DFT results

Q: What does DFT-r2SCAN give for Cd2Hg2ZnSe5 (Cm)?
A: The cell volume per atom is 28 A^3/atom.

Task: estimate the DFT-HSE06 result for HfMoTi2N4 (Pmm2, No. 25).
Answer: cell volume per atom 10 A^3/atom

Q: What does DFT-r2SCAN give for tetragonal zircon bismuth vanadate?
A: The cell volume per atom is 14 A^3/atom.
Experiment gives it a volume of 14.63 Å³/atom (diffraction).

Q: What does DFT-r2SCAN give for CdHgZn5Se7 (R3m, No. 160)?
A: The cell volume per atom is 24 A^3/atom.

Task: estimate the r²SCAN+D3(BJ)-ATM result for ScAlPAs (R3m, No. 160).
Answer: cell volume per atom 24 A^3/atom

Task: estimate the DFT-r2SCAN result for MnGa (Pm-3m, No. 221).
Answer: cell volume per atom 14 A^3/atom

Q: What does DFT (LDA) give for alpha-rubidium azide (I4/mcm, No. 140)?
A: The cell volume per atom is 17 A^3/atom.

Task: estimate the r²SCAN+rVV10 result for ordered MoTe0.25S0.25Se1.5 (Cm, No. 8).
Answer: cell volume per atom 21 A^3/atom

Task: estimate the DFT-r2SCAN result for CaMo2O5 (P21/m) (+1.5% biaxial strain in the (100) plane).
Answer: cell volume per atom 13 A^3/atom

Q: What does DFT-PBEsol give for InSb2O4Br (P4/mmm, No. 123)?
A: The cell volume per atom is 16 A^3/atom.

Q: What does optB86b-vdW give for TiPd2In (P4/mmm)?
A: The cell volume per atom is 17 A^3/atom.

Task: estimate the DFT-PBEsol result for NiCu2 (P-3m1, No. 164).
Answer: cell volume per atom 11 A^3/atom